[SOGGA] Au4Ca3Ge2 (C2/m, no. 12): density of electronic states g(E) within roughly 0.2 eV on either side of the Fermi level = 0.451 states/eV per atom
[r2SCAN+D4] TlK2PO4 (Imm2, no. 44), (100) slab, d_slab = 14.2 Å: calculated Eg^dir = 2.950 eV
[MACE-MPA-0 (machine-learned potential)] HfSbSe4 (C2/m), neutral Sb-on-Hf antisite, 36-atom cell, from the pure elements (remark: doubtful: it includes the strain energy of another functional's geometry): energy of formation = 3.70 eV
[r2SCAN+rVV10] Mg2LaPt2 (I4/mmm), Au substituting for Pt, 1 in 10: density of electronic states g(E) within roughly 0.4 eV on either side of the Fermi level = 0.456 states/eV per atom
[vdW-DF3-opt2] rock-salt TiN (Fm-3m), Rh substituting for Ti, 1 in 16: density of electronic states g(E) within roughly 0.4 eV on either side of the Fermi level = 0.484 states/eV per atom
[optB88-vdW] Ag6SrBa2 (P-31m, no. 162), neutral H in an interstitial position (H_i), 27-atom host supercell, chemical potentials taken from the elemental phases (remark: doubtful: it includes the strain energy of another functional's geometry): energy of formation = -0.07 eV
[DFT-LDA] GaInSTe (P-6m2, no. 187), As on the Te site (AsTe), substitution level 1/8 (remark: doubtful): total spin moment per cell = 0.114 Bohr magnetons, largest on-site spin moment = 0.035 Bohr magnetons
[DFT (PBEsol)] NiSb2O6 (P42/mnm): formation enthalpy = -1.29 eV per atom
[hybrid DFT (HSE06)] Ga5PAs2Sb2 (Cm), (010) surface, 4.1 Å film: ionization potential (IP) = 5.55 eV
[hybrid DFT (HSE06)] ordered Mg0.25Zn0.75O (Pmc21, no. 26), P on the O site (PO) (site 3 of 4), substitution level 1/16 (remark: doubtful): calculated largest Eg near the Fermi energy = 0.883 eV, total spin moment per cell = 0.500 Bohr magnetons, largest on-site spin moment = 0.150 Bohr magnetons [observed: Mg0.25Zn0.75O (alloy, wurtzite, P63mc): band gap = 3.8 eV (film, 300 K, optical absorption)]
[DFT (r2SCAN)] Al6WNb (C2/m, no. 12), (010) slab, d_slab = 7.7 Å: density of electronic states g(E) within roughly 0.2 eV on either side of the Fermi level = 0.407 states/eV per atom
[DFT (r2SCAN)] MoHfSi (Pnma, no. 62), neutral Mo monovacancy (VMo), 24-site supercell: average nearest-neighbor outward relaxation at the defect site = -0.057 Å, max. displacement of host atoms = 0.140 Å
[DSH] ordered Mg0.25Cd0.75Se (P-43m, no. 215): calculated energy band gap = 2.36 eV
[hybrid DFT (HSE06)] BaTeO4 (P21/c): cell parameter a = 5.962 Å, b = 5.054 Å, c lattice constant = 14.67 Å [observed: a = 5.908, b = 5.019 Å (single crystal, 295 K, single-crystal X-ray diffraction, on the paper's own axes)]
[DFT (PBEsol)] SnTi4C2P (P-6m2, no. 187), (11-20) slab, d_slab = 6.3 Å: density of electronic states g(E) within roughly 0.2 eV on either side of the Fermi level = 0.703 states/eV per atom
[DFT-LDA] SnV5 (Cmmm, no. 65), (100) slab, d_slab = 6.5 Å (remark: doubtful: it includes the strain energy of another functional's geometry): surface energy = 2.51 J/m^2
[PET-MAD-S 1.6 (machine-learned potential)] ZnCu3Pt (C2/m, no. 12): bulk elastic modulus = 146 GPa
[revTPSS] ordered In0.2Al0.8Sb (I-4m2, no. 119), (100) slab, d_slab = 8.8 Å (remark: doubtful: it includes the strain energy of another functional's geometry): surface energy = 0.52 J/m^2
[DFT (PBEsol)] Cd7S3SeTe3 (R3m, no. 160), neutral Cd monovacancy (VCd) (site 7 of 7), 42-site supercell (remark: doubtful: the moment doesn't fit the electron count, so bands are partly filled on this k-mesh): total spin moment per cell = 0.535 Bohr magnetons, largest on-site spin moment = 0.123 Bohr magnetons
[hybrid DFT (HSE06)] In2NiLu (Cmcm, no. 63): formation enthalpy = -0.50 eV per atom
[r2SCAN+rVV10] Rh6ZrSc5 (Cmmm, no. 65), (010) slab, d_slab = 20.2 Å: density of electronic states g(E) within roughly 0.2 eV on either side of the Fermi level = 0.542 states/eV per atom
[rVV10] SiSe2 (P-4m2, no. 115), two-dimensional (2D) nanosheet, number of layers: 3: electron affinity (EA) = 4.19 eV
[WC] Ag6Au2Sb (Immm, no. 71), (010) slab, d_slab = 4.3 Å (remark: doubtful): electron work function = 4.01 eV
[hybrid DFT (HSE06)] SnAgBaNaS4 (I-4, no. 82), As on the S site (AsS), doped with 6.25% arsenic: calculated largest Eg near the Fermi energy = 1.147 eV, calculated gap between the highest occupied and lowest unoccupied levels = 0.914 eV, total spin moment per cell = 1 Bohr magnetons, largest on-site spin moment = 0.306 Bohr magnetons